AgTaO3 (silver tantalate) (R-3c, No. 167)
functional: GGA-PBEsol
atomic volume: 12.0 Å³/atom
lab value: AgTaO3 (R3c): volume = 12.10 Å³/atom (diffraction)